Calculated properties

We ran rev-vdW-DF2 on C<sub>16</sub>H<sub>4</sub>Cl<sub>4</sub>N<sub>4</sub> (P-1, #2) (external pressure of 4 GPa) and found that its theoretical smallest direct gap is 1.509 eV.
When wolframite InNbO<sub>4</sub> ((001) in-plane biaxial strain of -1%) is calculated with HSE06, the theoretical smallest direct gap is 5.088 eV, the energy relative to the unstrained cell is 2.486 meV/atom and the mean in-plane stress, positive in tension is -3.038 GPa.
When SrZnS2O8 (P-3) is calculated with HSE06, the theoretical smallest direct gap is 7.557 eV and the hole mass (harmonic mean over directions) is 2.019 m_e.
We ran r2SCANh on CsLi2AsO4 (I-42m) and found that its theoretical smallest direct gap is 5.101 eV.
We ran mBEEF on Sc3BiO7 (Cmcm) (on the lattice of Y3BiO7) and found that its theoretical smallest direct gap is 1.760 eV.
When Cu2CdGeTe4 (I-42m) is calculated with CAM-B3LYP, the theoretical smallest direct gap is 2.955 eV.
We ran mBEEF on La<sub>3</sub>NbO<sub>7</sub> (Cmcm, #63) and found that its theoretical smallest direct gap is 3.606 eV.
We ran TASK on Y<sub>2</sub>GaAlN<sub>4</sub> (C2/m, #12) ([010] axis strained uniaxially by +1%) and found that its theoretical smallest direct gap is 2.665 eV.
When BaPb<sub>4</sub>Se<sub>5</sub> (Immm, #71) is calculated with HSE06, the theoretical smallest direct gap is 1.536 eV.
We ran HSEsol on cubic HfO<sub>2</sub> and found that its theoretical smallest direct gap is 5.348 eV. In experiments on HfO2 (monoclinic, P21/c), the smallest direct gap is 5.61 eV (powder, 300 K, diffuse reflectance).
We ran HSE06 on GaAl<sub>4</sub>As<sub>5</sub> (I-4m2, #119) ([110] axis strained uniaxially by +2%) and found that its theoretical smallest direct gap is 2.067 eV, its hole mass (harmonic mean over directions) is 0.241 m_e, its energy relative to the unstrained cell is 2.240 meV/atom and its uniaxial stress, positive in tension is 1.706 GPa.
When Ba2Lu2O5 (Ima2) (+0.75% biaxial strain in the (100) plane) is calculated with PBEsol+D3(BJ), the theoretical smallest direct gap is 2.275 eV.
We ran HSE06 on Ti<sub>2</sub>SiGeO<sub>8</sub> (I-4m2, #119) (keeping the Hf<sub>2</sub>SiGeO<sub>8</sub> lattice) and found that its theoretical smallest direct gap is 3.918 eV.
When K2NaLaF6 (I4/m) (ε_biax = +1.5% in the (001) plane) is calculated with M05, the theoretical smallest direct gap is 9.177 eV.
When BaPbHf<sub>2</sub>O<sub>6</sub> (Fm-3m, #225) is calculated with HSE06, the theoretical smallest direct gap is 4.488 eV.
When Ca<sub>4</sub>Sn<sub>2</sub>S<sub>3</sub>O<sub>5</sub> (Pm, #6) is calculated with PBE0-1/3, the theoretical smallest direct gap is 3.203 eV.